Calculated properties

* Na2Mn2O3F2 (space group #12): r²SCAN max. atomic spin moment ms 3.780 μ_B
* CsFeSe2 (space group #71), magnetic moments reversed on every other (100) plane: GGA-PBE max. atomic spin moment ms 2.940 μ_B, total energy with respect to the ferromagnetically initialised solution -360.4 meV per Fe atom
* Lu2NiSn3 (space group #194): GGA-PBE max. atomic spin moment ms 0.000 μ_B
* Ta3Fe8Al (space group P3m1): GGA-PBE max. atomic spin moment ms 1.640 μ_B
* β-manganese dioxide (space group #136): DFT-LDA (remark: not the ground state) max. atomic spin moment ms 1.626 μ_B [lab value: ordered moment = 2.34 μB (rutile, for Mn, neutron scattering)]
* NaNiVO4 (space group #63): r²SCAN max. atomic spin moment ms 1.680 μ_B
* Bi2FeAlO6 (space group R3), +1% biaxial strain in the (0001) plane: PBE+U (remark: not the ground state) max. atomic spin moment ms 4.123 μ_B
* chromium thiophosphate (space group #12): HSE max. atomic spin moment ms 2.841 μ_B [lab value: ordered moment = 2.8 μB (for Cr, 3 K, neutron powder diffraction)]
* Hg3NiO4 (space group #186): PBE+U max. atomic spin moment ms 1.920 μ_B
* CdMn2ZnTe4 (space group #8), under biaxial strain of +2% in the (001) plane, other dimensions fixed: GGA-PBE max. atomic spin moment ms 4.825 μ_B
* CsFeRhF6 (space group Imma): r²SCAN max. atomic spin moment ms 3.830 μ_B
* MgCuClBr3, sheet: HSE03 max. atomic spin moment ms 0.571 μ_B
* K3Mn2Cl7 (space group I4/mmm): GGA-PBE max. atomic spin moment ms 4.339 μ_B
* LiMnNi4O8 (space group #119): PBE+U max. atomic spin moment ms 4.220 μ_B
* TiFe5O8 (space group #166): r²SCAN max. atomic spin moment ms 3.850 μ_B
* Rb3CrBr6 (space group #139), under 4 GPa pressure: AM05 max. atomic spin moment ms 2.772 μ_B
* Y2Ag3CrF12 (space group #143): r²SCAN max. atomic spin moment ms 2.910 μ_B
* Mn2SeTe (space group #187), +0.5% equibiaxial strain in (11-20): DFT-LDA max. atomic spin moment ms 4.164 μ_B, energy difference ΔE with respect to the unstrained lattice 0.321 meV/atom, average in-plane stress (tensile positive) 0.596 GPa
* CrVO4-type PVO4 (space group Cmcm), spins ferromagnetic: HSE max. atomic spin moment ms 1.887 μ_B [lab value: PVO4 (Cmcm): ordered moment = 0.8 μB (for V, at 2 K, by neutron diffraction, on a powder)]
* Cs2MnS2 (space group Ibam): WC max. atomic spin moment ms 4.281 μ_B
* B8 manganese(II) oxide: GGA-PBE max. atomic spin moment ms 3.951 μ_B [lab value: MnO (Fm-3m): ordered moment = 4.58 μB (for Mn)]
* monoclinic MnSb2S4 (space group C2/m), -1.5% biaxial strain in the (001) plane: HSEsol max. atomic spin moment ms 4.450 μ_B
* CuNi3 (space group #221): GGA-PBEsol max. atomic spin moment ms 0.487 μ_B, isotropic Poisson ratio (VRH) 0.311, polycrystalline longitudinal elastic wave velocity vl 5.950 km/s, transverse elastic wave velocity in the polycrystal 3.116 km/s, θD^el 472.6 K
* CdMnS2 (space group #166), with the lattice vectors of CdMnSe2: GGA-PBEsol max. atomic spin moment ms 4.420 μ_B
* Ba4SrV5O14 (space group #164): PBE+U max. atomic spin moment ms 2.430 μ_B
* MnC2O6 (space group #14), +2.4% equibiaxial strain in (001): DFT-LDA max. atomic spin moment ms 2.774 μ_B
* Mn2P2S3Se3 (space group #146), +0.5% equibiaxial strain in (0001): rev-vdW-DF2 max. atomic spin moment ms 4.150 μ_B, energy difference ΔE with respect to the unstrained lattice 0.355 meV/atom, average in-plane stress (tensile positive) 0.605 GPa [lab value: unstrained MnPS1.5Se1.5 (alloy, layered rhombohedral, MnPSe3 type, R-3): ordered moment = 4.37 μB (for Mn, 15 K, neutron magnetic PDF)]
* Fe4Hf3Si6 (space group #139): GGA-PBE max. atomic spin moment ms 0.000 μ_B
* Cs3Mn2NiO6 (space group #1): PBE+U max. atomic spin moment ms 3.820 μ_B
* Mn2ZrSnO6 (space group R3): GGA-PBEsol max. atomic spin moment ms 4.324 μ_B
* FeCrAsO5 (space group #15): PBE+U max. atomic spin moment ms 3.760 μ_B
* double perovskite Ba2MnMoO6 (space group #225): r²SCAN max. atomic spin moment ms 4.456 μ_B [lab value: ordered moment = 4.04 μB (cubic rock-salt-ordered double perovskite, powder, for Mn, neutron diffraction)]